{"compound": "SiC7", "space_group": "P-43m", "method": "GFN1-xTB (tight binding)", "bulk modulus B_0 [GPa]": 393}
{"compound": "α-GeTe", "space_group": "R3m", "method": "PET-MAD-S 1.6 (machine-learned potential)", "bulk modulus B_0 [GPa]": 31, "lab value": "bulk modulus 36.7 GPa (resonant ultrasound spectroscopy at room temperature)"}
{"compound": "Ni9Pt2Pd", "space_group": "Cmmm", "method": "PET-OMat-S (machine-learned potential)", "bulk modulus B_0 [GPa]": 200}
{"compound": "Al6NbTi", "space_group": "P4/mmm", "method": "PET-OMat-S (machine-learned potential)", "bulk modulus B_0 [GPa]": 111}
{"compound": "PbTaCSn", "space_group": "P3m1", "method": "PET-OMat-S (machine-learned potential)", "bulk modulus B_0 [GPa]": 61}
{"compound": "ZnHg2Te3", "space_group": "I-4m2", "method": "Stillinger-Weber (force field)", "bulk modulus B_0 [GPa]": 46}
{"compound": "PbSiGe2", "space_group": "P-4m2", "system": "on the lattice of SnSiGe2", "method": "r²SCAN", "bulk modulus B_0 [GPa]": 73}
{"compound": "Sn3Ge2C", "space_group": "Imm2", "method": "PET-OMat-S (machine-learned potential)", "bulk modulus B_0 [GPa]": 57}
{"compound": "GaZnFeCr", "space_group": "P4mm", "method": "SevenNet-0 (machine-learned potential)", "bulk modulus B_0 [GPa]": 127}
{"compound": "CdLiF3", "space_group": "Pm-3m", "method": "SevenNet-0 (machine-learned potential)", "bulk modulus B_0 [GPa]": 58}
{"compound": "ScGe3B3", "space_group": "R3m", "method": "PET-OMat-S (machine-learned potential)", "bulk modulus B_0 [GPa]": 87}
{"compound": "Ti2N2O", "space_group": "Cmc21", "method": "GGA-PBE", "bulk modulus B_0 [GPa]": 101}